First-principles data

MnFeB2 (P21/m) ((001) plane strained biaxially by +0.5%) was studied in PBEsol, where its a-axis lattice constant equals 4.043 Å, its b equals 2.964 Å, its unit-cell edge length c equals 5.315 Å, its ρ equals 6.904 g/cm³, its mean NN distance equals 1.965 Å and its shortest B–X distance (X in the first shell) equals 1.799 Å. GaAlNAs (P3m1) (-3% biaxial strain in the (0001) plane) was studied in PBEsol, where its mean atomic volume equals 15 Å^3/atom. PbSe (P63/mmc) was studied in SevenNet-0 (machine-learned potential) (remark: without LO-TO splitting), where its ω_max(Γ) equals 98 cm^-1. Sn2HfTiO6 (Amm2) (-1.2% [001] uniaxial strain) was studied in revPBE, where its hole conductivity effective mass (directional harmonic mean) equals 0.490 m_0. WMo (Cmmm) was studied in CHGNet 0.3.0 (machine-learned potential), where its lowest optical phonon frequency at Γ (imaginary shown as negative) equals 80.12 cm^-1. Within PET-OMat-S (machine-learned potential), Cu2AgIn (F-43m) (in the Li2AgIn lattice) (remark: without LO-TO splitting) is found to have an ω_max(Γ) of 124 cm^-1. PbSiP2 (R3m) was studied in rVV10, where its a-axis lattice constant equals 3.805 Å, its unit-cell edge length c equals 25.57 Å, its ρ equals 4.619 g/cm³, its mean NN distance equals 2.375 Å, its shortest Si–X distance (X in the first shell) equals 2.221 Å and its longest Si–neighbour distance in the first coordination sphere equals 2.388 Å. Pb2TiSnO6 (P4/mmm) was studied in LDA, where its ρ equals 9.005 g/cm³, its mean NN distance equals 2.121 Å, its a-axis lattice constant equals 5.599 Å, its unit-cell edge length c equals 3.982 Å and its mean bond length between the Pb site and its 12 nearest neighbours equals 2.805 Å. Within PBEsol, CsCl-type PdIn is found to have a mean atomic volume of 17 Å^3/atom. AuCuSn2 (P-3m1) was studied in PBE, where its mean atomic volume equals 21 Å^3/atom. α-CsPbCl3 was studied in PET-OMat-S (machine-learned potential), where its mean atomic volume equals 38 Å^3/atom. Experiment gives CsPbCl3 (Pm-3m) a volume of 35.22 Å³/atom (diffraction). CoPd (P3m1) was studied in PBE, where its a-axis lattice constant equals 2.678 Å, its unit-cell edge length c equals 17.17 Å, its ρ equals 10.29 g/cm³, its mean NN distance equals 2.570 Å, its shortest Co–X distance (X in the first shell) equals 2.459 Å and its longest Co–neighbour distance in the first coordination sphere equals 2.678 Å. Within r2SCAN, AuAg2PdIn (R3m) ((0001) plane strained biaxially by -3.6%) is found to have a mean atomic volume of 17 Å^3/atom. PbSnO3 (Amm2) was studied in LDA, where its lowest optical phonon frequency at Γ (imaginary shown as negative) equals -64.26 cm^-1. An isolated sheet of In2TeSe (in-plane εxx = εyy = +1%) was studied in r2SCAN, where its EA equals 3.8 eV. Ga3AlB2N6 (Cm) was studied in rev-vdW-DF2 (remark: doubtful), where its hole conductivity effective mass (directional harmonic mean) equals 0.721 m_0.